| formula | symmetry | functional | remark | result | experiment |
|---|---|---|---|---|---|
| trigonal CrAgCs₂Cl₆ | No. 164 | r2SCAN+U+rVV10 | - | maximum local moment m_max 2.77 Bohr magnetons; μ_0M 0.00 T; energy of the lowest non-ferromagnetic order relative to the ferromagnetic state -1 meV per magnetic atom | - |
| orthorhombic GaFeS₃ | No. 36 | r2SCAN+rVV10 | - | maximum local moment m_max 3.27 Bohr magnetons; μ_0M 0.00 T; energy of the lowest non-ferromagnetic order relative to the ferromagnetic state -576 meV per magnetic atom | - |
| trigonal CrNiNaCl₆ | No. 163 | DFT (PBE) | - | maximum local moment m_max 2.64 Bohr magnetons; μ_0M 0.00 T; energy of the lowest non-ferromagnetic order relative to the ferromagnetic state -13 meV per magnetic atom | - |
| cubic Pd₃GdB | No. 221 | r2SCAN meta-GGA | the magnetic order is undecided | maximum local moment m_max 7.04 Bohr magnetons; μ_0M 0.00 T; absolute DOS spin polarization at E_F 0.0 %; energy of the lowest non-ferromagnetic order relative to the ferromagnetic state -2 meV per magnetic atom | - |
| trigonal Mn₄NCl₅ | No. 157 | r2SCAN+U | - | maximum local moment m_max 3.95 Bohr magnetons; μ_0M 0.00 T; energy of the lowest non-ferromagnetic order relative to the ferromagnetic state -113 meV per magnetic atom | - |
| tetragonal OsFeO₄ | No. 109 | r2SCAN+U | - | maximum local moment m_max 3.90 Bohr magnetons; μ_0M 0.00 T; energy of the lowest non-ferromagnetic order relative to the ferromagnetic state -110 meV per magnetic atom | - |
| tetragonal CrS | No. 131 | DFT (PBE) | - | maximum local moment m_max 3.12 Bohr magnetons; μ_0M 0.00 T; energy of the lowest non-ferromagnetic order relative to the ferromagnetic state -78.8 meV per magnetic atom | CrS (C2/c): ordered moment 3.4 μB (for Cr, 77 K) |
| orthorhombic CoNaF₃ | No. 62 | r2SCAN+U | - | maximum local moment m_max 2.64 Bohr magnetons; μ_0M 0.00 T; energy of the lowest non-ferromagnetic order relative to the ferromagnetic state -29 meV per magnetic atom | ordered moment 2.89 μB (for Co, at 4 K, by neutron diffraction, on a powder) |
| orthorhombic Fe₂Ba₃O₇ | No. 68 | r2SCAN+U | - | maximum local moment m_max 3.36 Bohr magnetons; μ_0M 0.55 T; energy of the lowest non-ferromagnetic order relative to the ferromagnetic state 1 meV per magnetic atom | - |
| trigonal CrCuSe₂ | No. 164 | r2SCAN+rVV10 | - | maximum local moment m_max 3.00 Bohr magnetons; μ_0M 0.51 T; absolute DOS spin polarization at E_F 98 %; energy of the lowest non-ferromagnetic order relative to the ferromagnetic state 6 meV per magnetic atom | - |
| rhombohedral Cr₂Sr₃O₈ | No. 166 | r2SCAN meta-GGA | - | maximum local moment m_max 0.75 Bohr magnetons; absolute DOS spin polarization at E_F 100 % | - |
| cubic MnZn₃Se₄ | No. 215 | r2SCAN meta-GGA | - | maximum local moment m_max 4.28 Bohr magnetons; μ_0M 0.00 T; energy of the lowest non-ferromagnetic order relative to the ferromagnetic state -10 meV per magnetic atom | - |
| tetragonal TiCuLi₂O₄ | No. 119 | r2SCAN meta-GGA | - | maximum local moment m_max 0.55 Bohr magnetons; μ_0M 0.00 T; energy of the lowest non-ferromagnetic order relative to the ferromagnetic state -89 meV per magnetic atom | - |
| Mn2NiAuAs2 | P-4m2 | r2SCAN meta-GGA | - | maximum local moment m_max 4.03 Bohr magnetons; μ_0M 1.02 T; absolute DOS spin polarization at E_F 87 %; energy of the lowest non-ferromagnetic order relative to the ferromagnetic state 58.4 meV per magnetic atom | - |
| FeRh2As | I4/mmm | r2SCAN meta-GGA | - | maximum local moment m_max 3.34 Bohr magnetons; μ_0M 0.87 T; absolute DOS spin polarization at E_F 55 %; energy of the lowest non-ferromagnetic order relative to the ferromagnetic state 33 meV per magnetic atom | - |
| rhombohedral Fe₃RbO₅ | No. 155 | r2SCAN meta-GGA | - | maximum local moment m_max 3.82 Bohr magnetons; μ_0M 0.00 T; energy of the lowest non-ferromagnetic order relative to the ferromagnetic state -372 meV per magnetic atom | - |
| rhombohedral VRh₂CrO₆ | No. 146 | r2SCAN+U | - | maximum local moment m_max 2.43 Bohr magnetons; μ_0M 0.57 T; energy of the lowest non-ferromagnetic order relative to the ferromagnetic state 5 meV per magnetic atom | - |
| monoclinic ZrAg₇F₁₅ | No. 8 | r2SCAN meta-GGA | the magnetic order is undecided | maximum local moment m_max 0.50 Bohr magnetons; μ_0M 0.01 T; absolute DOS spin polarization at E_F 36 %; energy of the lowest non-ferromagnetic order relative to the ferromagnetic state 0.0 meV per magnetic atom | - |
| tetragonal Co₃B | No. 82 | r2SCAN meta-GGA | - | maximum local moment m_max 1.77 Bohr magnetons; μ_0M 1.43 T; absolute DOS spin polarization at E_F 61 %; energy of the lowest non-ferromagnetic order relative to the ferromagnetic state 80 meV per magnetic atom | Co3B (Pnma): ordered moment 1.116 μB (for Co, saturation magnetization), saturation moment per atom 0.84 μB (printed per 3d atom) |
| UFeRuSi2 | P4/nmm | r2SCAN meta-GGA | - | maximum local moment m_max 2.19 Bohr magnetons; μ_0M 0.00 T; absolute DOS spin polarization at E_F 0.0 %; energy of the lowest non-ferromagnetic order relative to the ferromagnetic state -13.2 meV per magnetic atom | - |
| cubic MnNiO₂ | No. 227 | r2SCAN meta-GGA | - | maximum local moment m_max 4.09 Bohr magnetons; μ_0M 0.00 T; energy of the lowest non-ferromagnetic order relative to the ferromagnetic state -155 meV per magnetic atom | - |
| orthorhombic Mn₂CuO₄ | No. 74 | r2SCAN+rVV10 | - | maximum local moment m_max 3.82 Bohr magnetons; μ_0M 1.11 T; energy of the lowest non-ferromagnetic order relative to the ferromagnetic state 6 meV per magnetic atom | - |
| orthorhombic FeMnAsTe | No. 25 | r2SCAN+rVV10 | - | maximum local moment m_max 3.65 Bohr magnetons; μ_0M 0.00 T; energy of the lowest non-ferromagnetic order relative to the ferromagnetic state -307 meV per magnetic atom | - |
| orthorhombic ordered Rb₀.₅Li₀.₅GdS₂ | No. 63 | r2SCAN+rVV10 | - | maximum local moment m_max 6.96 Bohr magnetons; μ_0M 0.00 T; energy of the lowest non-ferromagnetic order relative to the ferromagnetic state -3 meV per magnetic atom | - |
| tetragonal MnTe | No. 129 | HSE06 hybrid DFT | - | maximum local moment m_max 4.45 Bohr magnetons; μ_0M 0.00 T; energy of the lowest non-ferromagnetic order relative to the ferromagnetic state -216 meV per magnetic atom | MnTe (NiAs type, P63/mmc): ordered moment 5 μB (for Mn) |
| Ni3O2(BO3) | P2/m | r2SCAN+U | the magnetic order is undecided | maximum local moment m_max 1.63 Bohr magnetons; μ_0M 0.71 T; absolute DOS spin polarization at E_F 100 %; energy of the lowest non-ferromagnetic order relative to the ferromagnetic state 1 meV per magnetic atom | - |
| hexagonal Be₃Fe₂Hf | No. 191 | r2SCAN meta-GGA | - | maximum local moment m_max 2.22 Bohr magnetons; μ_0M 0.00 T; absolute DOS spin polarization at E_F 0.0 %; energy of the lowest non-ferromagnetic order relative to the ferromagnetic state -30 meV per magnetic atom | - |
| monoclinic MoTlF₆ | No. 12 | r2SCAN+U | the magnetic order is undecided | maximum local moment m_max 0.52 Bohr magnetons; μ_0M 0.09 T; energy of the lowest non-ferromagnetic order relative to the ferromagnetic state 0.0 meV per magnetic atom | - |
| MnHfO4 | P2/c | r2SCAN+rVV10 | - | maximum local moment m_max 2.39 Bohr magnetons; μ_0M 0.00 T; energy of the lowest non-ferromagnetic order relative to the ferromagnetic state -36 meV per magnetic atom | - |
| K2OsAs2 | Ibam | r2SCAN meta-GGA | - | maximum local moment m_max 0.28 Bohr magnetons; μ_0M 0.00 T; absolute DOS spin polarization at E_F 0.0 %; energy of the lowest non-ferromagnetic order relative to the ferromagnetic state -6.4 meV per magnetic atom | - |
| triclinic Fe₂Li₁₀N₇ | No. 1 | r2SCAN meta-GGA | - | maximum local moment m_max 1.32 Bohr magnetons; μ_0M 0.19 T; energy of the lowest non-ferromagnetic order relative to the ferromagnetic state 4 meV per magnetic atom | - |
| CsNiBr3 | P63/mmc | r2SCAN+rVV10 | - | maximum local moment m_max 1.54 Bohr magnetons; μ_0M 0.00 T; energy of the lowest non-ferromagnetic order relative to the ferromagnetic state -9 meV per magnetic atom | - |